V2SnS4Se2 (P3m1); LDA (remark: doubtful: it includes the strain energy of another functional's geometry); ΔHf -0.6 eV per atom
TiVN2 (R-3m), -2.4% uniaxial strain along [11-20]; WC; theoretical energy gap 0.0 eV
Ta3W2Mo3 (Imm2), under biaxial strain of +1% in the (010) plane; r2SCAN; V/N 17 Å3/atom
Hf3Ge2 (P4/mbm), under biaxial strain of -3.6% in the (001) plane; SG4; electronic density of states near the Fermi level (within about 0.2 eV) 0.680 states/eV per atom; total energy per atom referenced to zero strain 41.75 meV/atom; average of the two in-plane principal stresses (tension taken as positive) -10.91 GPa
Ca2TeSO8 (P-4m2); HSE06; volumetric mass density 1.772 g/cc; nearest-neighbor distance averaged over all atoms 1.719 Å; lattice parameter a 6.239 Å; lattice parameter c 8.856 Å; average of the 4 shortest interatomic distances from the Ca site 2.206 Å
SiGe4C3 (I-42m), under biaxial strain of +4.5% in the (100) plane; HSE06; theoretical direct band gap 0.839 eV; total energy per atom referenced to zero strain 47.62 meV/atom; average of the two in-plane principal stresses (tension taken as positive) 11.43 GPa
Co3CuNi4 (P4/mmm); r2SCAN; electronic density of states near the Fermi level (within about 0.2 eV) 0.763 states/eV per atom; spin polarisation in the vicinity of the Fermi level -59.30 %; maximum atom-resolved spin moment 1.994 μ_B
UCd2O5 (C2/c), under biaxial strain of +2% in the (001) plane; r2SCAN; V/N 15 Å3/atom
InPtSi (Pnma); PBEsol; electronic density of states near the Fermi level (within about 0.4 eV) 0.297 states/eV per atom
BaPt2Ge (P63/mmc); SevenNet-l3i5 (machine-learned potential) (remark: without LO-TO splitting); highest-frequency Γ mode without LO–TO splitting 183 cm-1
HfNb2MoC4 (C2/m), uniaxial [001] strain of -1.5%; MS-PBEl; V/N 11 Å3/atom
tetragonal YC2 (I4/mmm), +1.8% shear deformation between [100] and [001]; PET-MAD-S 1.6 (machine-learned potential); total energy per atom referenced to zero strain 0.119 meV/atom; shear stress 0.199 GPa
Co2BiSbO6 (R-3); PBEsol; magnetization M 0.6 μB per atom
Ti4ZnRh (P4/nmm), uniaxial [110] strain of +1.5%; r2SCAN; average transverse strain -0.497 %
ScPt2Zn2 (P4/mmm); optB88-vdW+U; V/N 17 Å3/atom
pyrite TiO2; PET-OMAD-S (machine-learned potential); V/N 9 Å3/atom [measured: TiO2 (P42/mnm): volume = 10.38 Å³/atom (diffraction)]